{"compound": "TaW3Se8", "space_group": "Pmm2", "system": "+0.8% biaxial strain in the (010) plane", "method": "rev-vdW-DF2", "density of states N(E) averaged over approximately E_F ± 0.4 eV [states/eV per atom]": 0.312, "ΔE vs. the undeformed cell [meV per atom]": 1.706, "average in-plane normal stress (+ tensile, − compressive) [GPa]": 1.679}
{"compound": "SiC2N4", "space_group": "Pn-3m", "system": "(111) plane strained biaxially by +3.6%", "method": "GW (G₀W₀@HSE06)", "remark": "doubtful: the step to a band edge, which was taken from another method's bands, may not hold here", "calculated minimum direct band gap [eV]": 6.933}
{"compound": "LiVRhTl", "space_group": "F-43m", "system": "lattice parameters set to LiTaRhTl values", "method": "sX-LDA", "calculated band gap [eV]": 0.62}
{"compound": "Mg3Y3PtCu2", "space_group": "P-62m", "system": "at p = 2 GPa", "method": "SevenNet-l3i5 (machine-learned potential)", "remark": "doubtful: it relaxed to a cell whose proportions differ from the given one's by over 8%", "volume per atom [Å³/atom]": 21.0}
{"compound": "C2H4S2", "space_group": "Pna21", "system": "+1.5% shear strain between [010] and [100]", "method": "HSE06+D3", "remark": "doubtful: the cell may not be fully relaxed", "calculated band gap [eV]": 3.13}
{"compound": "CuHgTlTe3", "space_group": "Cm", "method": "r²SCAN", "⟨d_NN⟩ (Tl site, 4-fold coordination) [angstrom]": 2.907}
{"compound": "Ca2PbCl6", "space_group": "P-31m", "system": "P-31m configuration, 33% heteroatomic pairs", "method": "r²SCAN", "calculated band gap [eV]": 4.01}
{"compound": "Mg4Pt2GaPb", "space_group": "P-6m2", "method": "r²SCAN", "formation enthalpy [eV atom⁻¹]": -0.54}
{"compound": "SrB2PbS6", "space_group": "R-3", "method": "HSE", "calculated band gap [eV]": 1.11}
{"compound": "Mg2HfZrRh2Ga2", "space_group": "P-4m2", "method": "GGA-PBEsol", "formation enthalpy [eV atom⁻¹]": -0.50}
{"compound": "Co3Si", "space_group": "P6_3/mmc", "method": "r²SCAN", "cell length a [angstrom]": 4.892, "c-axis lattice parameter [angstrom]": 3.909, "calculated density [g cm⁻³]": 8.399, "mean nearest-neighbor separation [angstrom]": 2.411, "shortest bond length from Si to its first coordination sphere [angstrom]": 2.412, "first-shell Si bond distance (max.) [angstrom]": 2.446, "lab value": "a = 4.98, c = 4.07 Å (powder)"}
{"compound": "As2SSe2", "space_group": "R-3m", "system": "+1.2% [11-20] uniaxial strain", "method": "HSE06+D3", "calculated minimum direct band gap [eV]": 0.909, "ΔE vs. the undeformed cell [meV per atom]": 1.087, "uniaxial stress (+ tensile, − compressive) [GPa]": 1.365}